| Compound | Space group | System | Method | Calculated electronic band gap [eV] | measured |
|---|---|---|---|---|---|
| trigonal CdMgSSe | #156 | biaxial ε_∥ = +2.4%, (10-10) plane | HSE06@PBE | 1.94 | - |
| tetragonal NbScO4 | #115 | P = 3 GPa | HSE06 | 3.32 | NbScO4 (monoclinic wolframite-type, P2/c) at ambient pressure: band gap 4.8 eV (powder, UV-vis diffuse reflectance) |
| trigonal AgLi2HF2 | #164 | biaxial ε_∥ = +1.5%, (0001) plane | WC | 0.00 | - |
| CdPSe3 | - | freestanding sheet, biaxial strain ε_∥ = +1% | LDA | 1.18 | - |